{"formula": "Ca3NSi", "sg": "Pm-3m", "xc": "r²SCAN", "magnetisation [T]": 0.063, "spin polarisation at Fermi level [%]": -47}
{"formula": "Cr2VO6", "sg": "Pbcn", "xc": "r²SCAN+U", "magnetisation [T]": 0.68, "spin polarisation at Fermi level [%]": 100}
{"formula": "IrP2Sc6", "sg": "P-62m", "xc": "r²SCAN", "magnetisation [T]": 0.24, "spin polarisation at Fermi level [%]": 42}
{"formula": "PaFeCoH6", "sg": "P-6m2", "xc": "r²SCAN", "magnetisation [T]": 0.22, "spin polarisation at Fermi level [%]": -69}
{"formula": "Fe4Pd5Rh", "sg": "C2/m", "xc": "r²SCAN", "magnetisation [T]": 1.32, "spin polarisation at Fermi level [%]": -65}
{"formula": "ZnCrP2O7", "sg": "P-1", "xc": "r²SCAN+U", "magnetisation [T]": 0.38}
{"formula": "NiPt", "sg": "I4_1/amd", "xc": "r²SCAN", "magnetisation [T]": 0.56, "spin polarisation at Fermi level [%]": -68, "measured": "NiPt (disordered, Fm-3m): saturation moment per atom 0.25 μB (disordered, vibrating sample magnetometer)"}
{"formula": "Fe3Hf2Si4", "sg": "Cmce", "xc": "r²SCAN", "magnetisation [T]": 0.38, "spin polarisation at Fermi level [%]": -14}
{"formula": "BaCa3Au", "sg": "Pm-3m", "xc": "r²SCAN", "magnetisation [T]": 0.017, "spin polarisation at Fermi level [%]": 10}
{"formula": "Ra2UPuO6", "sg": "Fm-3m", "xc": "r²SCAN+U", "magnetisation [T]": 0.39}
{"formula": "BGdRh3", "sg": "Pm-3m", "xc": "r²SCAN", "magnetisation [T]": 1.00, "spin polarisation at Fermi level [%]": 17, "measured": "saturation moment per atom 1.384 μB (cubic perovskite, powder, in a saturating field, SQUID magnetometry)"}
{"formula": "Ba2HO10Ru3", "sg": "P2_12_12_1", "xc": "r²SCAN", "magnetisation [T]": 0.16}
{"formula": "P4SbSr8", "sg": "C2/m", "xc": "r²SCAN+rVV10", "magnetisation [T]": 0.019, "spin polarisation at Fermi level [%]": 52}
{"formula": "MnRh5", "sg": "Cmmm", "xc": "r²SCAN", "magnetisation [T]": 0.28, "spin polarisation at Fermi level [%]": 25}
{"formula": "I-type Ir2Si2Yb", "xc": "r²SCAN", "magnetisation [T]": 0.036, "spin polarisation at Fermi level [%]": -50}
{"formula": "Cr3Sn2V3", "sg": "R32", "xc": "r²SCAN", "magnetisation [T]": 0.040, "spin polarisation at Fermi level [%]": -23}